We ran r2SCAN meta-GGA on tetragonal CaTiO3 (uniaxial [100] strain of +2.4%, laterally clamped) (remark: doubtful) and found that its average electron effective mass is 0.90 m_e.

We ran DFT-LDA on Co2As in #139 (remark: doubtful) and found that its electronic DOS in a window of about ±0.4 eV centered on the Fermi energy is 0.840 states/eV per atom.

When PdNi4In in P-6m2 is calculated with SevenNet-l3i5 (machine-learned potential), the volume per atom is 13.3 Å3/atom.

We ran PET-MAD-S 1.6 (machine-learned potential) on Ga2AlN2P in P3m1 and found that its ΔEf is -0.60 eV per atom.

When PbSrPBr in #160 (+1% strain applied along the [1-100] axis) is calculated with r²SCAN+rVV10, the average electron effective mass is 0.27 m_e.

When C10H18Br2N4S2Sn in #2 (uniaxial [010] strain of +2.4%, laterally clamped) is calculated with HSE06+D3(BJ) (remark: doubtful: the cells may differ in a second way, such as a distortion that only some of them made, so their differences needn't come from the stated change), the computed band gap is 4.61 eV.

When SrCu4Sn in #216 is calculated with HSE06 hybrid DFT (remark: doubtful: it includes the strain energy of another functional's geometry), the ΔEf is -0.15 eV per atom.

When Sc2GeSe4 in #227 is calculated with SevenNet-0 (machine-learned potential), the Hill shear modulus is 6.43 GPa, the isotropic Young's modulus in the Voigt–Reuss–Hill (VRH) scheme is 18.34 GPa, the C11 is 49.71 GPa, the C12 is 37.47 GPa, the C44 is 6.65 GPa and the Poisson's ratio (Voigt–Reuss–Hill average) is 0.426.

We ran HSE06 hybrid DFT on Pt3Zn4 in #166 and found that its ΔEf is -0.58 eV per atom.

When InSnBi in Pnma (+1.5% biaxial strain in the (010) plane, other dimensions held) is calculated with r2SCAN meta-GGA, the computed band gap is 0.00 eV.

We ran HSE12s on ZrNbSe3Te in #6 ((001) plane strained biaxially by -3%) and found that its computed band gap is 0.00 eV.

We ran rev-vdW-DF2 on Hf2VSe4Te2 in #12 and found that its volume per atom is 24.9 Å3/atom.

We ran SG4 on Sc4Pt3Zn in P4/mmm (+0.8% biaxial strain in the (001) plane) and found that its volume per atom is 17.6 Å3/atom.

When Bi2RuFeO6 in #123 is calculated with OFR2, the computed band gap is 0.00 eV.

When CoPtCuAl6 in #99 is calculated with MACE-MPA-0 (machine-learned potential), the bulk modulus B is 121 GPa.

When Co8Ga in #139 is calculated with r2SCAN meta-GGA, the ΔEf is -0.05 eV per atom.

We ran SevenNet-l3i5 (machine-learned potential) on Gd4PtHg2Ga in #47 (-2.25% strain applied along the [010] axis) and found that its minimum optical phonon frequency ω_min at the Γ point (imaginary modes negative) is 14.01 1/cm.

We ran r2SCAN meta-GGA on Mg3GeS2Se2 in #65 and found that its computed smallest direct gap is 2.185 eV.

When Ti2RuNi2Si5 in #99 is calculated with r2SCAN meta-GGA, the theoretical density is 5.951 g/cm3 and the nearest-neighbor distance averaged over all atoms is 2.519 Å.

When Ti3Re8Al in P3m1 (-1.5% biaxial strain in the (0001) plane) is calculated with PET-OMat-S (machine-learned potential), the strain energy is 8.146 meV per atom and the average in-plane normal stress (+ tensile, − compressive) is -5.385 GPa.

When 6H-SiC in P63mc (+1.5% shear strain between [1-100] and [11-20]) is calculated with GFN1-xTB (tight binding), the computed band gap is 2.20 eV. In the lab, unstrained SiC (6H, P63mc) shows a band gap of 3.0 eV (UV-Vis-NIR transmission).

We ran HSE06 hybrid DFT on Cu3ZnTe4 in #215 and found that its volume per atom is 24.0 Å3/atom.

When Sn4SiGe3 in Pmm2 is calculated with OFR2, the electronic DOS in a window of about ±0.2 eV centered on the Fermi energy is 0.087 states/eV per atom.

When Mn2C in #58 is calculated with DFT (PBEsol), the ΔEf is -0.11 eV per atom.